{"formula": "ThB6", "sg": "Pm-3m", "xc": "PBEsol", "remark": "without LO-TO splitting", "top zone-centre optical mode [cm-1]": 1356}
{"formula": "ScNi2", "sg": "Fd-3m", "case": "+1% biaxial strain in the (001) plane", "xc": "PBEsol", "atomic volume [A^3/atom]": 13.3, "experiment": "unstrained ScNi2 (Fd-3m): volume 13.84 Å³/atom (diffraction)"}
{"formula": "InAgTe2", "sg": "P4/mmm", "xc": "PBEsol", "vL (polycrystal) [km/s]": 3.555, "transverse sound velocity vt of the polycrystalline aggregate [km/s]": 1.847, "Debye temperature derived from elastic moduli [K]": 207.3, "experiment": "InAgTe2 (I-42d): transverse speed of sound 1.504 km/s (polycrystal, 295 K, ultrasonic pulse-echo), Debye temperature 155.9 K (extrapolated to 0 K); InAgTe2 (diamond-like, I-42d): longitudinal speed of sound 3.159 km/s (ceramic, ultrasonic resonance interference)"}
{"formula": "TlMnO3", "sg": "P63cm", "xc": "PBE+U", "total magnetic moment per atom [μB per atom]": 0.80}
{"formula": "Cu2Ni2Co", "sg": "I4/mmm", "xc": "PBE", "theoretical density [g/cc]": 8.891, "nearest-neighbor distance averaged over all atoms [angstrom]": 2.480, "lattice parameter a [angstrom]": 2.492, "lattice constant c [angstrom]": 18.25, "average distance from the Cu site to its 8 nearest neighbors [angstrom]": 2.521}
{"formula": "niningerite (MgS)", "xc": "PBEsol", "atomic volume [A^3/atom]": 17.4, "experiment": "volume 17.61 Å³/atom (diffraction)"}
{"formula": "ordered Ga0.125Al0.875As", "sg": "C2/m", "case": "uniaxial strain ∥ [100]: -1.5%", "xc": "WC", "electronic density of states near the Fermi level (within about 0.4 eV) [states/eV per atom]": 0.214}
{"formula": "Zr2SrPbO6", "sg": "Amm2", "xc": "r2SCAN", "E_f [eV/atom]": -3.18}
{"formula": "ZnCuS2", "sg": "Pmc21", "xc": "PET-OMAD-S (machine-learned potential)", "E_f [eV/atom]": -0.46}
{"formula": "ordered In0.25Ga0.75Se", "sg": "P3m1", "xc": "LDA", "remark": "doubtful: it includes the strain energy of another functional's geometry", "E_f [eV/atom]": -0.52}
{"formula": "NbTaAsP", "sg": "Imm2", "case": "external pressure of 5 GPa", "xc": "LDA", "atomic volume [A^3/atom]": 15.8}
{"formula": "BiIn", "sg": "F-43m", "xc": "r2SCAN", "atomic volume [A^3/atom]": 38.6, "experiment": "BiIn (P4/nmm): volume 29.88 Å³/atom (diffraction)"}
{"formula": "orthorhombic FeTe2", "xc": "PET-MAD-S 1.6 (machine-learned potential)", "polycrystalline shear modulus in the Voigt-Reuss-Hill approximation [GPa]": 75.30, "E_Hill [GPa]": 177.9, "Poisson's ratio (Hill)": 0.181, "vL (polycrystal) [km/s]": 4.880, "transverse sound velocity vt of the polycrystalline aggregate [km/s]": 3.044, "Debye temperature derived from elastic moduli [K]": 360.9}
{"formula": "La3Ti2AlO9", "sg": "P-3m1", "case": "+3% shear strain between [0001] and [11-20]", "xc": "PBE", "nearest-neighbor distance averaged over all atoms [angstrom]": 2.075, "shortest center-to-vertex distance in the Al coordination polyhedron [angstrom]": 1.872, "maximum first-shell Al–neighbour separation r_max [angstrom]": 1.925}
{"formula": "Sb2SSeI2", "sg": "Pmn21", "xc": "PBE+D3(BJ)", "conduction-band effective mass [m_0]": 0.33}
{"formula": "In2Ag2SeTe3", "sg": "Pm", "case": "Pm atomic arrangement with 50% mixed pairs", "xc": "PBEsol", "theoretical density [g/cc]": 5.957, "nearest-neighbor distance averaged over all atoms [angstrom]": 2.684, "lattice parameter a [angstrom]": 7.653, "b-axis length [angstrom]": 9.010, "lattice constant c [angstrom]": 7.786, "conventional-cell β [°]": 109.6}
{"formula": "PdPt3GeSi3", "sg": "Pm", "xc": "PBE", "E_f [eV/atom]": -0.57}
{"formula": "Ca2AlNbS6", "sg": "R3", "xc": "PET-OMat-S (machine-learned potential)", "elastic tensor component C44 [GPa]": 16.08, "Poisson's ratio (Hill)": 0.283, "vL (polycrystal) [km/s]": 5.163, "transverse sound velocity vt of the polycrystalline aggregate [km/s]": 2.839, "Debye temperature derived from elastic moduli [K]": 327.4}
{"formula": "Ga4P2AsSb", "sg": "Cm", "case": "+2.25% shear strain between [100] and [010]", "xc": "PBE", "elastic strain energy [meV/atom]": 1.217, "shear stress σs [GPa]": 0.735}
{"formula": "CaIn2Si2", "sg": "P4mm", "case": "+2% biaxial strain in the (001) plane, other dimensions held", "xc": "rSCAN", "electronic density of states near the Fermi level (within about 0.2 eV) [states/eV per atom]": 0.183}
{"formula": "PbSbO3", "sg": "Pm-3m", "xc": "LDA", "E_f [eV/atom]": -1.35}
{"formula": "GeBi2Te4", "case": "sheet, both in-plane lattice constants changed by +1.6%", "xc": "MACE-MPA-0 (machine-learned potential)", "remark": "without LO-TO splitting", "top zone-centre optical mode [cm-1]": 183}
{"formula": "Mg3MnZn2O6", "sg": "P3m1", "case": "P3m1 order with 12% unlike pairs", "xc": "r2SCAN", "total magnetic moment per atom [μB per atom]": 0.42}
{"formula": "Pd2BaP2", "sg": "P4/mmm", "xc": "PBEsol", "atomic volume [A^3/atom]": 19.9}
{"formula": "GaIn10Ge", "sg": "C2", "xc": "PBE", "electronic density of states near the Fermi level (within about 0.4 eV) [states/eV per atom]": 0.464}
{"formula": "hexagonal-diamond Ge", "sg": "P63/mmc", "xc": "PBEsol", "atomic volume [A^3/atom]": 23.0, "experiment": "Ge (Fd-3m): volume 22.63 Å³/atom (diffraction)"}
{"formula": "ordered Mg0.5Zn0.5O", "sg": "P3m1", "case": "uniaxial strain ∥ [0001]: -2%", "xc": "SevenNet-l3i5 (machine-learned potential)", "remark": "without LO-TO splitting", "top zone-centre optical mode [cm-1]": 513}
{"formula": "AlGa4InN6", "sg": "P3m1", "xc": "mBJ", "conduction-band effective mass [m_0]": 0.28}
{"formula": "perovskite MgKH3", "xc": "PBEsol", "lattice parameter a [angstrom]": 3.969, "theoretical density [g/cc]": 1.764, "nearest-neighbor distance averaged over all atoms [angstrom]": 2.149, "shortest center-to-vertex distance in the H coordination polyhedron [angstrom]": 1.985, "maximum first-shell H–neighbour separation r_max [angstrom]": 1.985, "experiment": "a = 4.028 Å (293 K, X-ray powder diffraction)"}
{"formula": "NaAgH2O2", "sg": "P21212", "case": "+1% uniaxial strain along [100]", "xc": "PBEsol", "elastic strain energy [meV/atom]": 0.091, "stress along the uniaxial loading direction (positive for tension) [GPa]": 0.423}
{"formula": "B2AsSb", "sg": "P-4m2", "xc": "PBEsol", "bulk modulus K [GPa]": 121}
{"formula": "NbSiC2", "sg": "P3m1", "case": "+1.2% uniaxial strain along [0001]", "xc": "r2SCAN", "electronic density of states near the Fermi level (within about 0.4 eV) [states/eV per atom]": 0.203, "elastic strain energy [meV/atom]": 2.055, "stress along the uniaxial loading direction (positive for tension) [GPa]": 4.715}